Computed values

orthorhombic B1 Li1 O1 in #74
functional: PBE
calculated electronic band gap: 0.00 eV

hexagonal Be5 C1 N2 in #186
functional: r2SCAN
volumetric mass density: 2.58 g/cm3
ΔE vs. competing phases: 82 meV/atom
cohesive energy: 5.31 eV per atom

monoclinic Co1 Fe2 K1 Na1 O5 in #4
functional: r2SCAN
total magnetic moment per atom: 0.00 μ_B/atom

BaXeF8 in P422
functional: HSE06
E<sub>form</sub>: -1.56 eV per atom

Gd2O2(SO4) in C2/c
functional: r2SCAN
volumetric mass density: 6.68 g/cm3
ΔE vs. competing phases: -84 meV/atom
cohesive energy: 6.02 eV per atom

rhombohedral Bi<sub>2</sub>Se<sub>3</sub> in #166
functional: r2SCAN+rVV10
total magnetic moment per atom: 0.00 μ_B/atom

orthorhombic Cl1 Co1 I1 in #24
functional: r2SCAN
E<sub>form</sub>: -0.64 eV per atom

monoclinic Cl3 Sc2 in #12
functional: HSE06
calculated E<sub>g</sub>^dir: 1.14 eV

tetragonal Ba2 Na1 O6 V1 in #140
functional: G0W0 from HSE06
smallest direct quasiparticle gap from G0W0 on top of HSE06: 4.92 eV
E<sub>g</sub>^dir − E<sub>g</sub> (HSE06+G0W0): 0.00 eV

SiPN3 in Cc, compare: mixture
functional: PBEsol
GGA-PBEsol bandgap E<sub>g</sub>: 4.16 eV

tetragonal Cr1 F6 Nb1 in #139
functional: r2SCAN+U
volume: 17.2 Å³ per atom
experimental value: volume 16.22 Å³/atom (293 K, diffraction)

hexagonal Bi3 La5 in #193
functional: r2SCAN
E<sub>form</sub>: -1.00 eV per atom

trigonal Ba1 Ca2 N2 in #164
functional: r2SCANh
calculated E<sub>g</sub>^dir: 2.01 eV
volumetric mass density: 4.09 g/cm3
ΔE vs. competing phases: 74 meV/atom

trigonal Cr3 O8 Rb1 in #164
functional: r2SCAN
volumetric mass density: 3.22 g/cm3
ΔE vs. competing phases: 12 meV/atom
cohesive energy: 4.88 eV per atom

PbFCl-type LaSeF in P4/nmm
functional: HSE06
calculated electronic band gap: 1.99 eV
experimental value: band gap 2.2 eV

orthorhombic Cs1 Te3 Tm1 Zn1 in #63
functional: PBE
remark: 4f moments left out
total magnetic moment per atom: 0.00 μ_B/atom